DFT results

| formula | space group | functional | remark | V/N [Å³/atom] | measured |
|---|---|---|---|---|---|
| Si6Ge5C | P31m | HSE06 | - | 19 | - |
| Pb4Sn2Mg2Te7S | P1 | r²SCAN | - | 32 | - |
| CdHg2S3 | Imm2 | Stillinger-Weber (force field) | - | 25 | - |
| ordered Ta1.5Nb1.5Pt | R32 | MACE-MPA-0 (machine-learned potential) | - | 17 | - |
| Zn2HgIn3P3S3 | Cm | PET-MAD-S 1.6+D3(BJ) (machine-learned potential) | - | 23 | - |
| LuO2 | C2/m | r2SCAN+SOC | - | 12 | - |
| Cs4BeP2 | R-3m | vdW-DF3-opt1 | - | 38 | - |
| Pb2HfNbO6 | Fm-3m | PBEsol | - | 14 | - |
| Cu8In6Sn6Bi3Sb | Pm | PBEsol | - | 22 | - |
| Sr2PbF6 | Immm | r²SCAN | - | 17 | - |
| Ir2InO6 | P-31m | SevenNet-l3i5 (machine-learned potential) | - | 12 | - |
| TaPt2 | Immm | r²SCAN | - | 16 | TaPt2 (Cmcm): volume 15.90 Å³/atom (diffraction) |
| Ti2NbCN2 | I4/mmm | r²SCAN | - | 10 | - |
| Ti2Sn3S6Se4 | C2/m | rVV10 | - | 24 | - |
| HfNb2MoO6 | R3 | PBEsol | - | 11 | - |
| NbCr2Se6 | C2/m | rVV10 | - | 22 | - |
| La2Pd6Sn | P-3m1 | r2SCAN+D3(BJ)-ATM | - | 20 | - |
| HfZr2Fe | Cmc2_1 | r²SCAN | - | 20 | - |
| SrCa2PSb | P4mm | r²SCAN | - | 35 | - |
| Pd3PtP2Te6 | P-3m1 | r2SCAN+D3(BJ)-ATM | - | 23 | - |
| Cd3Zn2SeS4 | Cm | MACE-MPA-0 (machine-learned potential) | - | 24 | - |
| La2ZrScBiSb | Imm2 | vdW-DF-cx | - | 28 | - |
| Sn3PtS8 | P-3m1 | rVV10 | - | 22 | - |
| BiSeCl | P21/m | rVV10 | - | 30 | - |
| Ca4Cu3NiSi8 | C2/m | r²SCAN | - | 18 | - |
| Cu2TaNb3Sb6 | Fmm2 | r²SCAN | - | 20 | - |
| SrGa2Al | Pnma | r2SCAN+D3(BJ) | - | 22 | - |
| Zr2GaS4 | P2/m | PBEsol | - | 23 | - |
| HfZr3VN5 | I4mm | PBEsol | not the ground state | 11 | - |
| CsFeI3 | C2/m | PBEsol | - | 41 | - |
| YScIr6B | F-43m | PET-OMat-S (machine-learned potential) | - | 15 | - |
| Bi2SeO6 | Ccce | PBEsol | - | 14 | - |